DFT results

WC gives fluorite CdF2 (space group Fm-3m) (at p = 9 GPa) a conduction-band effective mass of 0.37 m_0. Measurements on CdF2 (Fm-3m) at ambient pressure find an electron mass of 0.4 m_e. PBE predicts that LaAuGe (space group P63mc) (remark: doubtful) has a density of electronic states g(E) within roughly 0.2 eV on either side of the Fermi level of 0.250 states/eV per atom. PBEsol gives WC-type TaN a mean atomic volume of 11 Å^3/atom. When TaN (P-6m2) is measured, the volume is 10.78 Å³/atom (diffraction). LDA predicts that MoRuSi (space group F-43m) has a mean atomic volume of 16 Å^3/atom. PBEsol predicts that calcite-type CdCO3 (-0.75% [0001] uniaxial strain) has a mean atomic volume of 11 Å^3/atom. In experiments on unstrained CdCO3 (R-3c), the volume is 11.39 Å³/atom (diffraction). r2SCAN predicts that SiGe (space group P-6m2) (-1.2% isotropic strain within the (10-10) plane) has a mean atomic volume of 21 Å^3/atom. LDA predicts that CsCl-type CsI (space group Pm-3m) has a ν (Hill average) of 0.252, a longitudinal wave speed cL in a polycrystal of 2.459 km/s, a transverse acoustic velocity vT in polycrystalline form of 1.417 km/s and an elastic-constant Debye temperature TD of 134.2 K. Measurements on CsI (Pm-3m) find a Poisson's ratio of 0.26 (CsCl type), a longitudinal speed of sound of 2.212 km/s (CsCl structure, polycrystal, derived from elastic constants and density, VRH average), a transverse speed of sound of 1.267 km/s (CsCl structure, polycrystal, derived from elastic constants and density, VRH average) and a Debye temperature of 116.4 K (CsCl type, 286 K, from elastic constants, Hill average from single-crystal constants, ultrasonic pulse). SevenNet-l3i5 (machine-learned potential) gives MoTaCAs (space group P3m1) a K0 of 195 GPa. PBEsol gives rock-salt BaTe a K0 of 32 GPa. In the lab, BaTe (Fm-3m) shows a bulk modulus of 30.5 GPa (NaCl type, mean cation polyhedral modulus, equals crystal's by symmetry). LDA predicts that In2PtLi (space group Fm-3m) has a density of electronic states g(E) within roughly 0.2 eV on either side of the Fermi level of 0.246 states/eV per atom and an avg. Fermi velocity vF of 10.89 10⁵ m/s. optB88-vdW gives LaGa2 (space group P6/mmm) (on the lattice of YGa2) a density of electronic states g(E) within roughly 0.2 eV on either side of the Fermi level of 0.632 states/eV per atom and an avg. Fermi velocity vF of 4.213 10⁵ m/s. PBE+rVV10L gives rutile SnO2 (space group P4_2/mnm) (-2.4% biaxial strain in (001), no Poisson relaxation) a conduction-band effective mass of 0.20 m_0. Experiment gives unstrained SnO2 (P42/mnm) an electron mass of 0.3 m_e (density-of-states). PBEsol predicts that tetragonal CaSi2 has a C33 of 185.2 GPa, a C44 of 44.93 GPa, a ν (Hill average) of 0.274, a longitudinal wave speed cL in a polycrystal of 6.484 km/s, a transverse acoustic velocity vT in polycrystalline form of 3.620 km/s and an elastic-constant Debye temperature TD of 441.9 K. PBEsol predicts that C (space group Fd-3m) (-1.6% biaxial strain in the (001) plane) has a strain energy per atom of 11.10 meV atom⁻¹ and an average in-plane stress (tensile positive) of -19.91 GPa. PET-OMAD-S (machine-learned potential) gives GeC7 (space group P-43m) a longitudinal wave speed cL in a polycrystal of 12.54 km/s, a transverse acoustic velocity vT in polycrystalline form of 8.079 km/s and an elastic-constant Debye temperature TD of 1376 K. PBE predicts that face-centered cubic Pb (at p = 1 GPa) has a density of electronic states g(E) within roughly 0.2 eV on either side of the Fermi level of 0.510 states/eV per atom and an avg. Fermi velocity vF of 13.87 10⁵ m/s. LDA gives MgZnO2 (space group P3m1) a computed bandgap of 1.8 eV. Measurements on Mg0.5Zn0.5O (alloy) find a band gap of 4.5 eV (film, metastable solid solution). WC gives AlInSb2 (space group P3m1) a mean atomic volume of 32 Å^3/atom. PBEsol predicts that GaCaSiH (space group P3m1) (+3% biaxial strain in (0001), no Poisson relaxation) (remark: doubtful) has a mean nearest-neighbor separation of 2.100 angstrom. PBEsol predicts that Sr2NBr (space group R-3m) has a K0 of 50 GPa. LDA predicts that L12 Pd3Ti (+0.8% [001] uniaxial strain) (remark: doubtful) has a density of electronic states g(E) within roughly 0.2 eV on either side of the Fermi level of 0.316 states/eV per atom. PBEsol predicts that TaTiAl2 (space group P4/mmm) (2 + 2 superlattice) has a density of electronic states g(E) within roughly 0.4 eV on either side of the Fermi level of 0.648 states/eV per atom. LDA gives Cd2Li5 (space group R-3m) a computed bandgap of 0.0 eV. MACE-MPA-0 (machine-learned potential) predicts that MoAg (space group Pmma) has a mean atomic volume of 17 Å^3/atom.